ordered Hf0.5Zr0.5N in #166, (10-11) facet, Zr-terminated, with N beneath
functional: r2SCAN
WF: 3.37 eV

BaAs3 in #12, (110) facet, terminated by half a plane of As, with As beneath
functional: r²SCAN+rVV10
WF: 3.81 eV

Zr5AlPb3 in #193, (10-10) facet, Pb-terminated, with Zr beneath
functional: r2SCAN
WF: 4.18 eV

Ba2Pd2Ga3 in #12, (100) facet, terminated by half a plane of Ga, with Pd beneath
functional: r2SCAN
WF: 2.80 eV

Sc6SeS5 in #12, (131) facet, Sc-terminated, with Sc4SeS5 beneath
functional: r2SCAN
WF: 2.73 eV

Ca4YIn5 in #123, (100) facet, terminated by 4 In (out of 5 In), with Ca4Y beneath
functional: r2SCAN
WF: 4.04 eV

cubic Laves phase HoIr2, (311) facet, Ir-terminated, with Ho beneath
functional: r2SCAN
WF: 4.19 eV

EuAuIn2 in #63, (021) facet, Eu-terminated, with In beneath
functional: r2SCAN
WF: 3.35 eV

Pd5CdP in #123, (101) facet, Pd-terminated, with Pd and CdP beneath
functional: r2SCAN
WF: 4.50 eV

La3Pt3Bi4 in #220, (211) facet, Bi-terminated, with La beneath
functional: r²SCAN+rVV10
WF: 3.44 eV

NiAuBi2 in P-3m1, (10-11) surface, ending in Bi over Au
functional: r2SCAN
WF: 4.26 eV

In5Bi2Te in #8, (010) facet, terminated by In0.5Bi0.5 (out of In2Bi2), with In3Te beneath
functional: r²SCAN+rVV10
WF: 3.94 eV

Ni5Ge3 in #15, (131) facet, Ni10Ge6-terminated, with Ge beneath
functional: r2SCAN
WF: 4.89 eV

Fe3GaGe2 in #191, (10-11) facet, terminated by half a plane of Fe, with Ge beneath
functional: r2SCAN
WF: 4.27 eV

L21 Co2VSn, (111) facet, V-terminated, with Co beneath
functional: r2SCAN
WF: 4.15 eV

Mn3Pt in #139, (001) facet, terminated by 2 Mn, with MnPt beneath
functional: r2SCAN
WF: 3.97 eV

LaCoSi3 in #107, (101) facet, La-terminated, with Si beneath
functional: r2SCAN
WF: 1.91 eV

SrAgP in #194, (0001) facet, terminated by half a plane of Sr, with AgP beneath
functional: r2SCAN
remark: The ionisation energy lies outside the usual range, so it may be wrong
WF: 1.65 eV

CaAgP in #189, (10-10) facet, terminated by half a plane of CaAgP, with Ag beneath
functional: r2SCAN
WF: 3.30 eV

CuV2S4 in Fd-3m, (111) surface, ending in V over Cu
functional: r2SCAN
WF: 3.70 eV

Fe14GaGe in #65, (001) facet, Fe2GaGe-terminated, with 4 Fe beneath
functional: r2SCAN
WF: 4.49 eV

Ti8Al4CN3 in #164, (0001) facet, Ti-terminated, with C beneath
functional: r2SCAN
WF: 4.71 eV

body-centered cubic Al, (100) facet, Al-terminated, with Al beneath
functional: r2SCAN
WF: 4.22 eV
experiment: Al (Fm-3m): work function 4.2 eV (single crystal, (100) face, photoelectric)

Li4(O2)3 in #9, (110) facet, terminated by half a plane of Li, with O beneath
functional: r2SCAN
WF: 5.35 eV

HfNbGaC in P-3m1, (10-11) surface, ending in Ga over Nb and C
functional: r2SCAN
WF: 4.08 eV

Sc8Se in #189, (11-20) facet, Sc-terminated, with Sc2Se beneath
functional: r2SCAN
WF: 3.46 eV

TaNbC in #156, (10-10) facet, Ta-terminated, with C beneath
functional: r2SCAN
WF: 3.70 eV

Ti3SnC in #63, (001) facet, Ti-terminated, with C beneath
functional: r2SCAN
WF: 3.67 eV

Th2Zn17-type Y2Co17, (11-20) facet, terminated by 2 Co, with Co beneath
functional: r2SCAN
WF: 4.79 eV

NbFe6Ge6 in #191, (0001) facet, terminated by half a plane of Ge, with Ge beneath
functional: r2SCAN
WF: 5.10 eV

Sr3OsO6 in #2, (001) facet, terminated by half a plane of O, with Sr beneath
functional: r2SCAN
WF: 3.08 eV

Fe2C in #58, (110) facet, Fe-terminated, with Fe and 2 C beneath
functional: r2SCAN
WF: 4.15 eV